Computed values

We ran PBEsol on trigonal HfZrN in P3m1, No. 156 and found that its volume per atom is 15.6 A^3/atom.

When monoclinic ZrTaTe₆ in P2₁/m, No. 11 is calculated with r2SCAN+rVV10, the volume per atom is 28.7 A^3/atom.

We ran r2SCAN+rVV10 on orthorhombic AuTe₂Cl in Cmcm, No. 63 and found that its volume per atom is 26.7 A^3/atom. As measured, it has a volume of 26.16 Å³/atom (diffraction).

When Y4C7 in P21/c is calculated with r2SCAN, the volume per atom is 14.5 A^3/atom.

When tetragonal UCo₂B₂ in I4/mmm, No. 139 is calculated with r2SCAN, the volume per atom is 11.5 A^3/atom.

We ran PBE on cubic NiGa₂ in Fm-3m, No. 225 and found that its volume per atom is 15.5 A^3/atom.

When orthorhombic HgZn₄Te₅ in Imm2, No. 44 is calculated with r2SCAN+rVV10, the volume per atom is 29.3 A^3/atom.

We ran r2SCAN+rVV10 on monoclinic SnIr₂Se₃ in Pm, No. 6 and found that its volume per atom is 19.9 A^3/atom.

We ran r2SCAN+rVV10 on orthorhombic PtSnSe in Pca2₁, No. 29 and found that its volume per atom is 20.7 A^3/atom.

When rhombohedral KNbN₂ in R-3m, No. 166 is calculated with r2SCAN+rVV10, the volume per atom is 13.6 A^3/atom.

When trigonal NiGe₃F₆ in P3m1, No. 156 is calculated with r2SCAN+U, the volume per atom is 21.0 A^3/atom.

We ran r2SCAN+D3 on orthorhombic BeCH₄Br₂ in Pbcm, No. 57 and found that its volume per atom is 15.6 A^3/atom.

We ran r2SCAN+rVV10 on cubic Hg₄Te₃Se in P-43m, No. 215 and found that its volume per atom is 33.3 A^3/atom.

We ran r2SCAN on hexagonal ZrTi₂O₃ in P-62m, No. 189 and found that its volume per atom is 11.0 A^3/atom.

When Lu2NiIr in Fm-3m is calculated with PBEsol, the volume per atom is 17.8 A^3/atom.

We ran r2SCAN on rhombohedral Zr₃As₂S in R-3m, No. 166 and found that its volume per atom is 19.6 A^3/atom.